Simulation summary

We ran PBE on CuCoMnGe2 (Pmma) and found that its net spin moment is 0.00 Bohr magnetons per atom. In experiments on HfB2 (P6/mmm), the Poisson's ratio is 0.12 (polycrystal) and the Debye temperature is 499 K (calorimetric, low temperature, acoustic modes only convention, low-temperature heat capacity). We ran PET-OMAD-S (machine-learned potential) on hexagonal HfB2 and found that its elastic stiffness coefficient c44 is 221.1 GPa, its Poisson's ratio νH in the Hill approximation is 0.148, its longitudinal wave velocity of the polycrystalline aggregate is 6.656 km s⁻¹, its polycrystalline transverse sound velocity is 4.279 km s⁻¹ and its Debye temperature (elastic) is 654.6 K.